Calculated properties

With rVV10, we obtain for ordered MoSSe₀.₅Te₀.₅ in P3m1 a volume of 21.1 Å³ per atom.

With DFT-PBE, we obtain for Sn₂Li₃Ag₃ in Pmm2 (lattice fixed to that of Ag₃Zn₃Sn₂) (remark: doubtful) an electronic DOS in a window of about ±0.2 eV centered on the Fermi energy of 0.348 states/eV per atom.

With PW91, we obtain for SnGe3Se2S2 in Pm (-1.5% biaxial strain in the (001) plane) a CBM effective mass of 0.21 m_e.

With DFT-PBEsol, we obtain for ordered ZnS₀.₅Se₀.₅ in P3m1 a calculated smallest valence-to-conduction band gap at the same k-point of 1.206 eV.

With GLLB-SC, we obtain for MgCdTe2 in R3m (-0.75% biaxial strain in the (0001) plane) a CBM effective mass of 0.14 m_e.

Calculations on NbTa₆C₇ in Immm (+1% biaxial strain parallel to (001), zero out-of-plane strain) with DFT-r2SCAN yield an average nearest-neighbor distance of 2.238 angstrom, a d_min(C–first shell) of 2.228 angstrom and a maximum first-shell bond length around carbon of 2.259 angstrom.

With PBE+D3, we obtain for CuLiCl₂ in R3̄m a calculated smallest valence-to-conduction band gap at the same k-point of 1.746 eV.

With r2SCAN+D3(BJ), we obtain for Sb2S3 in C2/m (-1.5% biaxial strain in the (001) plane) a static dielectric constant of 33.1. Experimentally, unstrained Sb2S3 (Pnma) has a static permittivity of 15 (in the basal plane).

With optB88-vdW, we obtain for ReVS₄ in P3̄m1 a magnetic moment of 0.10 μB/atom.

Calculations on TiTaV₂C₄ in P2/c (+1.5% equibiaxial strain in (100)) with DFT-r2SCAN yield a volume of 10.0 Å³ per atom.

With DFT-r2SCAN, we obtain for Nb₂TaC₃ in P3̄m1 (under uniaxial strain of +3.6% in the [0001] direction) an electronic DOS in a window of about ±0.2 eV centered on the Fermi energy of 0.331 states/eV per atom.

Calculations on Co₂PdSi₆ in P3̄m1 with SevenNet-0 (machine-learned potential) yield a single-crystal elastic constant C44 of 22.16 GPa.

Calculations on Al₂CoIr in P4/mmm (under uniaxial strain of +0.8% in the [100] direction) with DFT-PBEsol yield a calculated E_gap of 0.00 eV.

Calculations on Zr6Ir7Ni8Al8 in Fm-3m with DFT-PBE yield a maximum site-projected spin moment of 0.000 μ_B.

With SevenNet-0 (machine-learned potential), we obtain for Au₂Sc in I4/mmm a volume of 18.8 Å³ per atom.

Calculations on Ni₃PtGeSi₃ in Pm (+0.8% equibiaxial strain in (001)) with SevenNet-0 (machine-learned potential) yield an E(ε) − E(0) of 0.797 meV/atom and a mean in-plane normal stress in the tension-positive convention of 1.176 GPa.

Calculations on MoTi₃N₂ in Imm2 (under uniaxial strain of -1.5% in the [001] direction) with PET-OMat-S (machine-learned potential) yield a volume of 12.4 Å³ per atom.

With DFT-r2SCAN, we obtain for ordered Sn₀.₅Ge₀.₅ in Pmma (under 6 GPa pressure) (remark: doubtful) an electronic DOS in a window of about ±0.2 eV centered on the Fermi energy of 0.036 states/eV per atom.

With AM05, we obtain for Au₃Li in I4/mmm a volume of 16.2 Å³ per atom. Experiment gives Au3Li (Pm-3m) a volume of 15.68 Å³/atom (diffraction).

Calculations on Ti₃SiO₈ in C2/m (lattice fixed to that of Sn₃SiO₈) with mBJ yield a calculated smallest valence-to-conduction band gap at the same k-point of 2.342 eV.

Calculations on Gd₂CuO₄ (gadolinium copper oxide) in I4/mmm (+3% equibiaxial strain in (001)) with DFT-PBE yield a magnetic moment of 1.99 μB/atom.

Calculations on MnFe2Pt4Ni5 in Pmm2 (+2% biaxial strain in the (100) plane, other dimensions held) with DFT (LDA) yield a calculated E_gap of 0.00 eV.

Calculations on Cd₂BeS₂Se in P3m1 with PW91 yield a calculated E_gap of 0.92 eV.

Calculations on AlSc₂N₃ in I4/mmm (under uniaxial strain of +2% in the [110] direction) with r2SCAN0 yield a calculated smallest valence-to-conduction band gap at the same k-point of 2.540 eV.